Computed values

Vanadium replacing germanium in β-Ge3N4 (1 out of 12) was studied in GGA-PBE, where its total spin moment per cell equals 1 μ_B and its largest local spin magnetic moment μ_spin equals 0.876 μ_B.
GeSc2Te4 (I-4m2, no. 119) was studied in PW91 (remark: doubtful: it includes the strain energy of another functional's geometry), where its enthalpy of formation equals -0.8 eV atom⁻¹.
The (001) surface of NiH (Fm-3m) (11.0 Å film) was studied in DFT-LDA, where its calculated band gap Eg equals 0.0 eV.
Within GGA-PBEsol, GaAl7As4Sb4 (Cm, no. 8) is found to have an enthalpy of formation of -0.2 eV atom⁻¹.
Mn2FeSn(100) surface (Ama2, no. 40) (slab thickness = 4.3 Å) was studied in GGA-PBE, where its ⟨dNN⟩ equals 2.563 Å, its slab thickness d between the centres of the outermost atoms equals 2.979 Å and its smallest interatomic separation equals 2.346 Å.
As measured, Ag5PS4Cl2 (Amm2) has a volume of 21.53 Å³/atom (diffraction). Ag5PS4Cl2 (Amm2, no. 38) was studied in GGA-PBE, where its volume equals 22 A^3/atom.
Within PBE+D3(BJ), TlGaSSe (P3m1, no. 156) is found to have a volume of 26 A^3/atom.
Within HSE03, YbTe(001) surface (Fm-3m, no. 225) (slab thickness = 6.2 Å) (remark: 4f levels left out) is found to have a CBM depth below vacuum of 2.8 eV.
TiCrC2(11-20) surface (R-3m, no. 166) (slab thickness = 7.3 Å) was studied in optB86b-vdW (remark: doubtful), where its N(E) within ~0.2 eV of EF equals 0.579 states/eV per atom.
Within GGA-PBEsol, neutral V(O) (site 2 of 2) in SrCaAu4O8 (I-4, no. 82) (28 atoms per supercell, pure elements as reference) is found to have a defect formation energy of 2.1 eV.
HfWN2(11-20) surface (P-6m2, no. 187) (slab thickness = 8.9 Å) was studied in GGA-PBEsol (remark: doubtful: it includes the strain energy of another functional's geometry), where its surface energy γ equals 2.1 J/m².
The (10-10) surface of cinnabar HgTe (P3121) (6.5 Å film) was studied in PET-OMAD-S (machine-learned potential), where its surface energy γ equals 0.2 J/m².